Computed values

Formula; Symmetry; System; Functional; Remark; Result; measured
NaHO; P4/nmm, no. 129; -; rev-vdW-DF2; -; "strong-absorption onset (α = 10 μm⁻¹) 4.495 eV; power reflection coefficient at 589 nm 5.135 %; optical constant n at 589 nm 1.586; extinction coefficient k at 589 nm 0.000; optical constant n at 193 nm 1.617; extinction coefficient k at 193 nm 0.306"; NaHO (orthorhombic, Cmcm): refractive index 1.47 (at 589 nm, middle principal value)
RbInHf2O6; P4/mmm, no. 123; -; PBEsol; -; "shear modulus (VRH average) 77.20 GPa; Hill-averaged Young's modulus 196.9 GPa; C11 275.9 GPa; C12 94.30 GPa; C13 48.32 GPa"; -
SrCaY4O8; Amm2; +2.4% biaxial strain in the (001) plane, other dimensions held; r2SCAN; -; calculated energy gap 3.77 eV; -
TiFe2Ga; Fm-3m; +1.5% biaxial strain in the (001) plane; PBEsol; -; volume per atom 12.1 Å3/atom; unstrained TiFe2Ga (Fm-3m): volume 12.54 Å³/atom (diffraction)
Al3AuO6; P-1, no. 2; under an applied pressure of 2 GPa; HSE06; -; "unit-cell edge length a 2.958 Å; b 5.027 Å; c-axis length 6.882 Å; density 6.268 g/cm^3; mean distance to the closest neighbouring atom 1.824 Å; shortest center-to-vertex distance in the Au coordination polyhedron 1.955 Å"; -
In2Ga3Sb5; Cm; -; HSE06; -; "mean distance to the closest neighbouring atom 2.694 Å; unit-cell edge length a 14.75 Å; b 4.452 Å; c-axis length 10.93 Å; conventional-cell β 119.4 degrees; avg. NN distance at the Sb site (4 neighbors) 2.730 Å"; -
NaBeAs; P63/mmc, no. 194; -; PBEsol; -; ε(0) 12.3; -
Pb6SSeTe4; Cm; -3% biaxial strain in the (100) plane, other dimensions held; PBE0; -; calculated energy gap 1.29 eV; -
LiGaSe2 (lithium selenogallate); Ibam, no. 72; -; rev-vdW-DF2; -; formation enthalpy -0.82 eV/atom; -
ordered In0.25Al0.75Sb; Fmmm, no. 69; -; PBEsol; -; volume per atom 24.3 Å3/atom; -
Hf3Ni3Ge2Si; P-62m, no. 189; -; LAK; -; N(E) within ~0.2 eV of E_F 0.436 states/eV per atom; -
LiNbIrTl; F-43m, no. 216; -; WC; -; bulk modulus B 163 GPa; -
ThCu2Sb2; P-3m1, no. 164; -; r2SCAN; -; bulk modulus B 81 GPa; -
Sb2RuFeO6; Cm, no. 8; -4.5% axial strain in the [100] direction; CHGNet 0.3.0 (machine-learned potential); doubtful: it relaxed to a cell whose proportions differ from the given one's by over 8%; volume per atom 14.3 Å3/atom; -
MgSn2As2; R-3m, no. 166; -; PBEsol; -; bulk modulus B 54 GPa; -
In7GaSe4S4; P3m1, no. 156; -; B1WC; -; calculated energy gap 1.32 eV; -